DFT results

| crystal | space group | system | functional | remark | result | experiment |
|---|---|---|---|---|---|---|
| MgCdZn4O6 | #8 | neutral antisite Cd on the Zn sublattice (site 2 of 4), relative to the pure elements, supercell of 36 atoms | GGA-PBE | - | formation energy 0.95 eV | - |
| fcc titanium | - | (1 1 1) slab, 19.0-Å-thick slab | DFT-LDA | - | density of states within about 0.2 eV of the Fermi level 1.837 states/eV per atom | - |
| ZrSnGe2O8 | #21 | - | MACE-MPA-0 (machine-learned potential) | - | shear modulus (Hill average) 54.91 GPa; Young's modulus (Hill average) 147.0 GPa; highest zone-centre vibration of the computed cell 770.0 cm⁻¹; energy of mixing from SnGeO4 and ZrGeO4 in the I-4m2 structure 14.41 meV/atom; Poisson's ratio (Hill average) 0.338; longitudinal speed of sound in a polycrystal 6.563 km/s | - |
| Ti2SiGe3 | #13 | - | PET-OMat-S (machine-learned potential) | - | volume 15.7 Å³ per atom | - |
| CaMg3 | Fm-3m | Zn substituting for Mg (next to 8 Mg), 1 in 24 | GGA-PBEsol | - | density of states within about 0.4 eV of the Fermi level 0.520 states/eV per atom | - |
| CdNiCl4 | #12 | - | PBE+U | - | largest spin moment on one atom 1.705 μB | - |
| NaCrSe2 | #166 | - | HSE | - | magnetic moment 0.75 μB per atom | saturation moment per atom 0.75 μB (single crystal, in a saturating field, 2 K, SQUID magnetometry) |
| Mg2GaAl3O8 | #1 | neutral antisite Ga on the Al sublattice (site 2 of 3), 28-site supercell | r²SCAN | - | mean outward shift of the defect site's first shell of neighbours 0.056 Å; largest shift of a host atom 0.068 Å | - |
| BiSb5Se3Te6 | #8 | two-dimensional structure, number of layers: 1 | revPBE+D3(BJ) | doubtful: it includes the strain energy of another functional's geometry | formation energy -0.09 eV per atom | - |
| YPtSb | F-43m | (110) surface, 9.2 Å film | GGA-PBEsol | - | work function 3.61 eV | - |
| Mo2GaC MAX phase | P63/mmc | - | DFT-LDA | - | density of states within about 0.4 eV of the Fermi level 0.583 states/eV per atom | - |
| WMoO6 | P4mm | neutral O vacancy (next to 1 W), 32-atom cell, from the pure elements | BLYP | doubtful: it includes the strain energy of another functional's geometry | formation energy 2.98 eV | - |
| NbMoS4 | C2/m | sheet, 1 layer | PBE+D3(BJ) | - | formation energy -0.97 eV per atom | - |
| IrCo | - | (001) film, about 9 Å thick ({311} on the underlying cubic axes), with Pt for the outermost Ir | GGA-PBEsol | - | work function 5.30 eV | - |
| Mg2TiGeO6 | R3 | - | MACE-MPA-0 (machine-learned potential) | - | volume 10.4 Å³ per atom | - |
| Ba2PtH6 | Cmce | - | HSE | - | calculated band gap 2.58 eV | - |
| ZrInN2 | P4/mmm | - | PET-MAD-S 1.6 (machine-learned potential) | - | volume 12.5 Å³ per atom | - |
| calcium sulfate | #216 | neutral missing S atom, 24-site supercell | GGA-PBE | doubtful | largest spin moment on one atom 1.324 μB | - |
| Ge2SiC | R3m | Ga substituting for Si, 1 in 7 | DFT-LDA | - | lattice constant a 3.508 Å; lattice constant c 18.05 Å; mean distance from the doped site to its 4 nearest neighbours 2.315 Å; change in volume per atom -0.316 % | - |
| Hf2TaC3 | I4/mmm | - | GGA-PBE | - | calculated band gap 0.00 eV | - |
| TaSi | #225 | - | GGA-PBEsol | - | calculated band gap 0.00 eV | - |
| lithium thiogallate | #33 | (0 1 0) slab, 7.9-Å-thick slab | PBE0@PBE | - | calculated smallest direct gap 4.789 eV | bulk LiGaS2 (Pna21): band gap 4.15 eV |
| yttrium orthoaluminate | #167 | (11-20) slab, 5.3-Å-thick slab | PBE0@PBE | - | ionization energy 7.91 eV | - |
| ScAl3O6 | P-3m1 | (10-10) surface, 8.2 Å film | rigid-ion Morse (force field) | - | surface energy 1.92 J/m² | - |
| TaNbW2Se8 | #25 | - | r2SCAN+D3(BJ) | - | formation energy -0.77 eV per atom | - |
| NiFe | R-3m | (10-10) surface, 3.6 Å film | GGA-PBE | - | work function 4.54 eV | - |
| Al3In | #139 | (1 0 0) slab, 6.3-Å-thick slab | GGA-PBE | - | work function 4.34 eV | - |
| Sc2Co | #140 | (1 0 1) slab, 8.4-Å-thick slab | GGA-PBE | - | mean distance to the nearest neighbour 2.562 Å; distance between the film's outermost nuclei 6.839 Å; shortest distance between two atoms 2.447 Å | - |
| NbWSe4 | #8 | two-dimensional structure, number of layers: 1 | DFT-LDA | - | density of states within about 0.2 eV of the Fermi level 0.614 states/eV per atom | - |
| AuNiSb2 | #164 | (11-20) slab, 8.4-Å-thick slab | optB88-vdW | doubtful: it includes the strain energy of another functional's geometry | surface energy 0.82 J/m² | - |
| BiSbSeTe2 | #10 | two-dimensional structure, N = 2 layers | PBEsol+D3(BJ) | - | calculated band gap 0.48 eV | - |
| θ-alumina | - | (1 1 0) slab, 5.7-Å-thick slab | r²SCAN | - | electron affinity 2.87 eV | Al2O3 (amorphous): electron affinity 3 eV |